Bi₃SbTe₆, 2D slab
functional: HSE06@PBE
calculated band gap: 1.31 eV

MnRuP₂ [P2₁/m], -1.5% equibiaxial strain in (100)
functional: GGA-PBEsol
density of states within about 0.2 eV of the Fermi level: 0.485 states/eV per atom
energy relative to the unstrained cell: 7.208 meV/atom
mean in-plane stress, positive in tension: -6.516 GPa

Sr₂TiSnO₆ [P4mm]
functional: MACE-MPA-0 (machine-learned potential)
energy of formation: -2.81 eV per atom

calcite-type FeBO₃, +0.8% axial strain in the [0001] direction
functional: r²SCAN
remark: not the ground state
net moment: 1.00 μB per atom

In₄TeSeS₂, 2D slab, uniaxially strained in-plane by +2%, normal to a shortest lattice vector
functional: optB86b-vdW
calculated smallest direct gap: 1.207 eV

WCrO₆ [P4mm]
functional: LDA
density: 5.417 g/cm³
mean distance to the nearest neighbour: 1.722 Å
lattice constant a: 5.094 Å
lattice constant c: 3.920 Å
mean distance from the Cr site to its 5 nearest neighbours: 1.731 Å

Sn₃S₂Se [P3̄m1], [112̄0] axis strained by +1%, remaining dimensions unchanged
functional: GGA-PBEsol
mean distance to the nearest neighbour: 2.893 Å
shortest distance from S to its first shell of neighbours: 2.879 Å
longest distance from S to its first shell of neighbours: 2.896 Å

Li2Sr2PAs [Pmm2]
functional: GGA-PBE
bulk modulus: 40 GPa

FeCoB₂ [I4̄m2], -0.75% equibiaxial strain in (001)
functional: GGA-PBE
net moment: 0.41 μB per atom

zinc-blende SnC
functional: MS2
hole mass (harmonic mean over directions): 0.154 m_e

cubic perovskite BaCrO₃ [Pm3̄m]
functional: MS2
remark: not the ground state
density of states within about 0.2 eV of the Fermi level: 0.703 states/eV per atom
spin polarisation near the Fermi level: 100 %
largest spin moment on one atom: 2.005 μB

CuCd4As3 [P-6m2]
functional: PBE+D3(BJ)
density of states within about 0.2 eV of the Fermi level: 0.316 states/eV per atom

In₇As₆Sb [I4̄m2]
functional: PET-OMAD-S (machine-learned potential)
volume: 29.1 Å³ per atom

Ni₄B₃ [C2/c], -3% equibiaxial strain in (100)
functional: GGA-PBE
volume: 8.2 Å³ per atom
experiment: unstrained Ni4B3 (C2/c): volume 8.52 Å³/atom (diffraction)

TaVO₅ [Pmn2₁], -1.5% equibiaxial strain in (100)
functional: GGA-PBE
energy relative to the unstrained cell: 4.453 meV/atom
mean in-plane stress, positive in tension: -3.711 GPa

InGaN₂ [P6̄m2]
functional: PBEsol+D3(BJ)
remark: doubtful
density of states within about 0.2 eV of the Fermi level: 0.013 states/eV per atom

HfZr2SiO8 [Pm]
functional: GGA-PBEsol
volume: 11.4 Å³ per atom

Pd4GeSn [P-6m2]
functional: rSCAN
calculated band gap: 0.00 eV

Cd5S2SeTe2 [I-4m2]
functional: Stillinger-Weber (force field)
remark: without LO-TO splitting
top optical phonon: 363 cm⁻¹

Pd2AgSn2 [P3m1]
functional: SevenNet-l3i5 (machine-learned potential)
energy of formation: -0.37 eV per atom

wurtzite AlAs [P6₃mc], +1.5% equibiaxial strain in (0001)
functional: GGA-PBE
calculated band gap: 1.49 eV
experiment: unstrained AlAs (F-43m): band gap 2.16 eV (298 K)

SrCaGaTaO6 [I-4], +2.4% biaxial strain in the (001) plane
functional: r²SCAN
mean electron mass: 1.81 electron masses

hexagonal GeO₂
functional: PET-MAD-S 1.6 (machine-learned potential)
volume: 13.7 Å³ per atom
experiment: volume 13.54 Å³/atom (298 K, diffraction)

La₃FeAl₂O₉ [P4/mmm]
functional: LDA
remark: doubtful: it includes the strain energy of another functional's geometry
energy of formation: -3.36 eV per atom

LiInO₂ [R3̄m]
functional: MACE-MPA-0 (machine-learned potential)
elastic constant C44: 29.46 GPa
Poisson's ratio (Hill average): 0.302
longitudinal speed of sound in a polycrystal: 5.171 km/s
transverse speed of sound in a polycrystal: 2.752 km/s
elastic Debye temperature: 407.8 K

TiSiC₂ [R3m], -1% equibiaxial strain in (0001)
functional: optB88-vdW
calculated band gap: 1.26 eV

Hf₂ZrCN₂ [C2/m], ordered variant in C2/m
functional: RPBE
density of states within about 0.4 eV of the Fermi level: 0.243 states/eV per atom

Cd₄SSe₂Te [Pm]
functional: PET-OMat-S+D3(BJ) (machine-learned potential)
lowest optical phonon at the zone centre (negative if imaginary): 26.00 cm⁻¹

MgMnW2O8 [C2/m]
functional: PBE+U
volume: 14.8 Å³ per atom

zinc-blende GaP [F-43m]
functional: GFN1-xTB (tight binding)
shear modulus (Hill average): 39.14 GPa
Young's modulus (Hill average): 98.68 GPa
elastic constant C11: 105.3 GPa
elastic constant C12: 50.38 GPa
elastic constant C44: 49.62 GPa
Poisson's ratio (Hill average): 0.261
experiment: shear modulus 56.5 GPa, Young's modulus 142.9 GPa (zincblende, isotropic polycrystal average), C11 141.2 GPa (cubic ZnS structure), C12 62.53 GPa (zincblende, single crystal, 300 K, n-type, 1-8e16 cm-3), C44 70.47 GPa (zincblende, single crystal, 300 K, n-type, 1-8e16 cm-3), Poisson's ratio 0.31 (single crystal)

Ag₉InGaBi [P3m1]
functional: GGA-PBE
energy of formation: 0.02 eV per atom

gray antimony (Sb), +2% axial strain in the [112̄0] direction
functional: r²SCAN
remark: without LO-TO splitting
top optical phonon: 154 cm⁻¹
experiment: Sb (R-3m): highest zone-centre phonon 150 cm⁻¹ (at room temperature, by Raman spectroscopy, on crystalline antimony of 99.999% purity)